| Crystal | Space group | Case | Functional | Remark | Formation energy [eV/atom] | measured |
|---|---|---|---|---|---|---|
| Ga$_2$Fe$_9$Si | I4/mmm | - | PET-OMat-S (machine-learned potential) | - | -0.16 | - |
| NiFe$_2$ | I4/mmm | started as Fmmm | DFT (r2SCAN) | - | -0.05 | - |
| Nb$_4$SbAsN$_2$ | Pc | - | DFT (PBEsol) | - | -0.66 | - |
| WTa2 | Fmmm | - | SevenNet-0 (machine-learned potential) | - | -0.11 | - |
| Sn4S5Se3 | P3m1 | - | PBE+D3(BJ) | - | -0.46 | - |
| LaTiTaNbO8 | P2 | - | MS2 | doubtful: it includes the strain energy of another functional's geometry | -3.11 | - |
| Pt$_2$SnTaS$_8$ | P2/m | - | rev-vdW-DF2 | - | -0.58 | - |
| ordered Zr$_{0.2}$Ti$_{0.8}$N | I4/mmm | - | DFT (PBE) | - | -1.70 | - |
| Sn$_5$CdS$_6$ | Cmm2 | - | DFT (r2SCAN) | doubtful: it includes the strain energy of another functional's geometry | -0.34 | - |
| cubic perovskite MoBaO$_3$ | - | - | DFT (PBEsol) | - | -2.50 | formation enthalpy = -1228 kJ/mol, or -2.546 eV/atom (cubic perovskite, powder, 298.15 K, oxygen bomb calorimetry) |
| Zr2W3Ti3Si8 | Pmm2 | - | DFT (PBE) | - | -0.32 | - |
| Zn2PBr | P3m1 | - | PBE+D3(BJ) | - | -0.40 | - |
| Sn$_2$Ni$_3$Ag$_3$ | Pmm2 | - | AM05 | - | 0.08 | - |
| PbMgSe$_2$ | R$\bar{3}$m | - | DFT (PBEsol) | - | -0.87 | - |
| ScGe$_2$GaS$_5$ | P3m1 | - | DFT (PBEsol) | doubtful: it includes the strain energy of another functional's geometry | -0.88 | - |
| InSc$_2$YN$_4$ | C2/m | - | PET-MAD-S 1.6 (machine-learned potential) | - | -1.57 | - |